Simulation summary

With rev-vdW-DF2, we obtain for HfSSe (P3m1) a bulk modulus B of 36 GPa. With r2SCAN meta-GGA, we obtain for L12 Ni3Cu (remark: doubtful) a net spin moment of 0.43 μB per atom. Measurements on Zn2BaAs2 (tetragonal ThCr2Si2-type (beta), I4/mmm) find a band gap of 0.23 eV (ceramic, four-probe dc conductivity). With DFT-LDA, we obtain for orthorhombic Zn2BaAs2 (Pnma, #62) a calculated bandgap of 0.00 eV. With GLLB-SC, we obtain for orthorhombic GeSi3O8 (Cmmm, #65) (+3% biaxial strain in the (001) plane) a me* of 0.45 m_e. Calculations on trigonal AlIn2NAs2 (P3m1, #156) (at 4.5 GPa) with PET-OMat-S (machine-learned potential) yield an atomic volume of 21.1 A^3/atom. Calculations on rhombohedral Ga2TeSe (R3m, #160) (+1% biaxial strain in the (0001) plane) with DFT-LDA (remark: without LO-TO splitting) yield a top zone-centre optical mode of 298 cm⁻¹. Measurements on Sc2O3 (cubic, Ia-3) find a density of 3860 kg/m³, or 3.86 g/cm³. Calculations on trigonal scandium oxide (Sc2O3) (P-3m1, #164) with r2SCAN meta-GGA yield a crystallographic density Dx of 4.133 g/cm^3, a mean nearest-neighbour distance of 2.107 Å, a lattice parameter along the a axis of 3.376 Å, a c of 5.613 Å and an average nearest-neighbor distance at the 7-coordinate Sc site of 2.219 Å. Calculations on orthorhombic SnPbSTe (Pmm2, #25) with DFT-LDA yield a min. optical phonon freq. at Γ (imag. as negative) of -33.18 cm⁻¹.